Calculated properties

orthorhombic Tb2Co2In (Cmmm) was studied in r2SCAN, where its density equals 8.69 g/cm³, its ΔE vs. competing phases equals 4 meV atom⁻¹ and its electronic density of states at the Fermi level N(EF) equals 0.56 per eV per atom.

The (100) surface of In3AlBi4 (P-43m) was studied in r²SCAN+rVV10, where its surface formation energy equals 0.51 J m-2.

monoclinic SiTeS (P21/c) was studied in r²SCAN+rVV10, where its lattice thermal conductivity along the a axis at 300 K from the Boltzmann transport equation with r2SCAN equals 1.00 W m⁻¹ K⁻¹, its κ_lat,b (300 K, BTE, r2SCAN) equals 1.70 W m⁻¹ K⁻¹, its phonon mean free path at which the normalized cumulative κL reaches 0.5 (BTE with r2SCAN, T = 300 K) equals 22.7 nm, its 4ph scattering rate Γ_4ph normalised by the total rate for heat-carrying modes at 300 K (BTE with r2SCAN force constants) equals 16.0 % and its lattice thermal conductivity along the most conductive direction at 300 K (BTE, r2SCAN) equals 3.21 W m⁻¹ K⁻¹.

Within r2SCAN, monoclinic BaIn2P2 (P21/m) is found to have a magnetic moment of 0.00 μB/atom.

Within r²SCAN+rVV10, a (130) slab of orthorhombic Sr2ZnSbP (Cmc21) is found to have a surface formation energy of 0.79 J m-2.

The (101) surface of BaPdGa (Pnma) was studied in r2SCAN, where its workfunction equals 2.42 eV.

Within phonons alone in PBEsol, at 300 K, orthorhombic ScIrSi (Pnma) is found to have an electron mean free path at 300 K of 5.8 nm.

Within r²SCAN+U, Mn3OF5 (C2/m) is found to have a ΔEf of -2.75 eV atom⁻¹.

orthorhombic NaZnGe (Imm2) was studied in anisotropic Eliashberg theory in PBEsol, where its Tc obtained by solving the anisotropic Eliashberg equations equals 2.8 K.

chalcopyrite CuGaS2 was studied in HSE06+D3, where its volume per atom equals 18.2 Å³ per atom. Experiment gives it a volume of 18.75 Å³/atom (diffraction).

tetragonal Fe3B (I-4) was studied in r2SCAN, where its rigidity modulus equals 95 GPa and its elastic modulus (E) equals 245 GPa. Experiment gives Fe3B (amorphous) a Young's modulus of 185 GPa (at magnetic saturation).

sphalerite (ZnS) was studied in HSE06 with spin-orbit coupling where it matters, averaged at 300 K, over all directions, where its average hole effective mass (HSE06) equals 0.87 m₀. Experiment gives it a hole mass of 0.59 m_e (zincblende, 300 K).

tetragonal ScAg2In4 (P4/mmm) was studied in r2SCAN, where its mean interband contribution to Im ε between 800 and 2500 nm equals 31.4, its volume-normalized absorption cross-section of a small spherical particle in water, averaged over λ = 700–1350 nm equals 4.1 μm² per μm³ and its volume-normalized absorption cross-section of a small spherical particle in water, averaged over λ = 400–700 nm equals 12.5 μm² per μm³.

Within r2SCAN, orthorhombic Ti3PbO (Cmcm) is found to have a magnetic moment of 0.00 μB/atom.

Within r²SCAN+U, VMo2O6 (P42/mnm) is found to have an electronic density of states at the Fermi level N(EF) of 0.093 per eV per atom.

tetragonal MgHgCd2Se4 (I-42m) was studied in HSE06, where its calculated direct band gap equals 1.56 eV.